DFT results

We ran PBEsol on CsScTe2 in Ama2, #40 and found that its mean atomic volume is 47 Å³ per atom.
We ran MACE-MPA-0 (machine-learned potential) on In2Ga3P3TeSe2 in Pmm2, #25 and found that its B_0 is 48 GPa.
We ran LAK on YNi2GeP in I4mm, #107 and found that its DOS near E_F (about ±0.2 eV) is 0.428 states/eV per atom.
When ScHfCu2 in I4/mmm is calculated with vdW-DF3-opt2, the DOS near E_F (about ±0.2 eV) is 1.158 states/eV per atom and the mean Fermi velocity ⟨v_F⟩ is 2.696 10⁵ m/s.
When BaSbAs in Cmmm (at 4.5 GPa) is calculated with r2SCAN (remark: doubtful), the DOS near E_F (about ±0.2 eV) is 0.274 states/eV per atom.
When RbK4AuP2 in R-3m, #166 is calculated with r²SCAN+D3(BJ) (remark: doubtful: it includes the strain energy of another functional's geometry), the E_f is -0.5 eV/atom.
When CsMgAuS2 in Cmme, #67 is calculated with PBEsol, the E_f is -1.1 eV/atom.
When Nb3N2 in R-3c is calculated with r2SCAN, the mean atomic volume is 12 Å³ per atom.
When Mg2CdZnTe4 in P-4m2, #115 (under biaxial strain of +3% in the (110) plane) is calculated with PBEsol (remark: doubtful), the static relative permittivity is 10.
We ran HISS on MgZn2In2O6 in R3m (+2% biaxial strain in the (11-20) plane) and found that its calculated VBM–CBM gap is 3.4 eV.
We ran HSEsol on Mg4HgSe2Te3 in Imm2, #44 and found that its calculated VBM–CBM gap is 2.0 eV.
When rocksalt titanium monocarbide (+1.5% strain applied along the [110] axis) is calculated with r2SCAN, the mean atomic volume is 10 Å³ per atom. Experimentally, unstrained TiC (Fm-3m) has a volume of 10.13 Å³/atom (diffraction).
When Pt4GaSn in P4/mmm, #123 is calculated with PBEsol, the B_0 is 181 GPa.
When rhombohedral C3S in R3m, #160 (+1% strain applied along the [0001] axis) is calculated with r2SCAN, the mean atomic volume is 14 Å³ per atom. In experiments on unstrained Ca3SiO5 (R3m), the volume is 13.10 Å³/atom (diffraction).
When YPt in Pm-3m, #221 is calculated with WC, the mean atomic volume is 21 Å³ per atom.
When lead monoxide in Pnma, #62 is calculated with DD-r²SCANH+SOC, the calculated VBM–CBM gap is 2.8 eV. In the lab, PbO (α-PbO litharge, tetragonal, P4/nmm) shows a band gap of 1.92 eV.
When PbHg2ZnS4 in R3m, #160 (with the lattice vectors of CdHg2ZnS4) is calculated with HISS+SOC, the calculated VBM–CBM gap is 1.8 eV.
We ran HSE06 on PtCu2Zn3 in P4/mmm, #123 and found that its DOS near E_F (about ±0.2 eV) is 0.225 states/eV per atom, its C11 is 148.0 GPa, its C12 is 121.8 GPa, its C13 is 128.4 GPa, its C33 is 107.9 GPa and its C44 is 80.69 GPa.
When Pd2AlGaTe8 in P-1 is calculated with PBEsol, the E_f is -0.3 eV/atom.
When Cs2NaSbSe4 in I-42m, #121 is calculated with HSE06, the calculated VBM–CBM gap is 2.7 eV.
When Y2C electride in R-3m is calculated with HSE12s, the mean atomic volume is 23 Å³ per atom. As measured, Y2C (R-3m) has a volume of 22.71 Å³/atom (diffraction).
When In5Ge in P2/m, #10 is calculated with HSE06, the DOS near E_F (about ±0.4 eV) is 0.403 states/eV per atom.
We ran PET-OMAD-S (machine-learned potential) on gold in R-3m, #166 and found that its G_Hill is 23.37 GPa, its isotropic Young's modulus in the Voigt–Reuss–Hill (VRH) scheme is 66.89 GPa, its structural energy difference ΔE relative to the fcc phase is 3.59 meV/atom, its ν (Hill average) is 0.431, its speed of sound (longitudinal, polycrystalline) is 3.162 km/s and its transverse wave speed c_T in a polycrystalline solid is 1.101 km/s. Measurements on Au (Fm-3m) find a Poisson's ratio of 0.44 (annealed). Measurements on Au (fcc, Fm-3m) find a shear modulus of 27.9 GPa. Measurements on Au (phase not stated) find a Young's modulus of 79 GPa (polycrystal, bonding wire, >99.99% purity), a longitudinal speed of sound of 3.24 km/s (hard drawn, isotropic) and a transverse speed of sound of 1.2 km/s (293 K, isotropic solid).
We ran MS-PBEl on Ba2TiOS3 in Immm, #71 and found that its orientationally averaged effective hole mass (harmonic average) is 0.664 m_e.